Simulation summary

Q: What does optB88-vdW give for TaWS₂Se₂ (P3m1) (-0.75% [112̄0] uniaxial strain)?
A: The density of states within about 0.2 eV of the Fermi level is 0.433 states/eV per atom.

Q: What does DFT (PBE) give for TaC (P-62m) (on the lattice of TaN)?
A: The density of states within about 0.2 eV of the Fermi level is 0.660 states/eV per atom.

Q: What does DFT (PBEsol) give for Ti₂Ta₂Ru₅Al (Amm2) (-2% [001] uniaxial strain) (remark: doubtful)?
A: The density of states within about 0.2 eV of the Fermi level is 0.338 states/eV per atom.

Task: estimate the DFT-LDA result for Ni₃GeSi (Cmcm).
Answer: density of states within about 0.2 eV of the Fermi level 0.401 states/eV per atom

Q: What does DFT (PBEsol) give for Zr2InC MAX phase (P63/mmc) (+1.5% biaxial strain in the (0001) plane)?
A: The density of states within about 0.2 eV of the Fermi level is 0.289 states/eV per atom, the energy relative to the unstrained cell is 6.617 meV/atom and the mean in-plane stress, positive in tension is 4.275 GPa.

Q: What does SCAN give for Hf₃Nb₃C₄ (P3m1) (P = 8 GPa)?
A: The density of states within about 0.2 eV of the Fermi level is 0.538 states/eV per atom.

Q: What does rev-vdW-DF2 give for PtCuAl₄ (P4/mmm) (P = 6 GPa)?
A: The density of states within about 0.2 eV of the Fermi level is 0.339 states/eV per atom.

Q: What does GFN1-xTB (tight binding) give for ZrSe2 (Fm-3m)?
A: The density of states within about 0.2 eV of the Fermi level is 1.068 states/eV per atom, the mean Fermi velocity is 1.316 10⁵ m/s and the energy relative to the P42/nmc structure is 25.30 meV/atom.

Task: estimate the rSCAN result for HfZrC₂ (P4/mmm) (-4.5% [100] uniaxial strain).
Answer: density of states within about 0.2 eV of the Fermi level 0.121 states/eV per atom

Task: estimate the DFT (PBEsol) result for Fe₃Se₄ (C2/m) (+1.6% biaxial strain in (010), no Poisson relaxation).
Answer: density of states within about 0.2 eV of the Fermi level 0.879 states/eV per atom, spin polarisation near the Fermi level -38.44 % and largest spin moment on one atom 1.706 μB
Experimentally, unstrained Fe3Se4 (monoclinic Cr3S4 type, C2/m) has an ordered moment of 2.27 μB (powder, for Fe, 4.2 K, neutron diffraction).

Task: estimate the DFT (PBEsol) result for Fe₄SbAs (P4mm) ((110) in-plane biaxial strain of -2.4%).
Answer: density of states within about 0.2 eV of the Fermi level 0.933 states/eV per atom, spin polarisation near the Fermi level -41.36 %, largest spin moment on one atom 2.403 μB, energy relative to the unstrained cell 13.55 meV/atom and mean in-plane stress, positive in tension -6.481 GPa

Q: What does PW91+U give for LaTiO2Se (P4/mmm) (on the lattice of LaTiO2S)?
A: The density of states within about 0.2 eV of the Fermi level is 0.354 states/eV per atom.

Task: estimate the DFT (PBE) result for In3Te2S (P-3m1) (+0.75% biaxial strain in the (0001) plane).
Answer: density of states within about 0.2 eV of the Fermi level 0.455 states/eV per atom, energy relative to the unstrained cell 0.642 meV/atom and mean in-plane stress, positive in tension 0.429 GPa

Task: estimate the r2SCAN meta-GGA result for CsTiICl2 (P4/mmm) (-2.25% uniaxial strain along [100]).
Answer: density of states within about 0.2 eV of the Fermi level 0.312 states/eV per atom, spin polarisation near the Fermi level 100 % and largest spin moment on one atom 1.519 μB

Q: What does PBE+D3 give for Sr2Cu3O5 (Immm) (-1% biaxial strain in the (100) plane)?
A: The density of states within about 0.2 eV of the Fermi level is 0.364 states/eV per atom.

Q: What does LDA (VWN) give for gamma-TiH (P42/mmc)?
A: The density of states within about 0.2 eV of the Fermi level is 0.617 states/eV per atom and the mean Fermi velocity is 2.409 10⁵ m/s.

Task: estimate the DFT-LDA result for GaAl (P3̄m1) (+3.6% biaxial strain in (0001), no Poisson relaxation).
Answer: density of states within about 0.2 eV of the Fermi level 0.413 states/eV per atom

Q: What does r2SCAN meta-GGA give for hexagonal diamond Sn?
A: The density of states within about 0.2 eV of the Fermi level is 0.023 states/eV per atom.

Task: estimate the r2SCAN meta-GGA result for Fe₃PdPtNi (P4mm) (remark: not the ground state).
Answer: density of states within about 0.2 eV of the Fermi level 0.953 states/eV per atom, spin polarisation near the Fermi level -74.21 % and largest spin moment on one atom 3.335 μB

Q: What does DFT (PBE) give for TiPt₂NiSi₄ (Pm) (-1% [010] uniaxial strain)?
A: The density of states within about 0.2 eV of the Fermi level is 0.572 states/eV per atom, the energy relative to the unstrained cell is 0.466 meV/atom and the uniaxial stress, positive in tension is -0.988 GPa.

Q: What does LAK give for rock-salt InTe?
A: The density of states within about 0.2 eV of the Fermi level is 0.516 states/eV per atom.

Task: estimate the DFT (PBE) result for Ti₂Nb₅ (C2/m) ((001) in-plane biaxial strain of -2%).
Answer: density of states within about 0.2 eV of the Fermi level 1.549 states/eV per atom, energy relative to the unstrained cell 9.008 meV/atom and mean in-plane stress, positive in tension -4.095 GPa

Task: estimate the SCAN result for MoSiC₂ (P3m1) (+1.5% [0001] uniaxial strain).
Answer: density of states within about 0.2 eV of the Fermi level 0.273 states/eV per atom and mean Fermi velocity 3.824 10⁵ m/s

Task: estimate the DFT (PBE) result for ScAu₂ (I4/mmm).
Answer: density of states within about 0.2 eV of the Fermi level 0.371 states/eV per atom and mean Fermi velocity 5.643 10⁵ m/s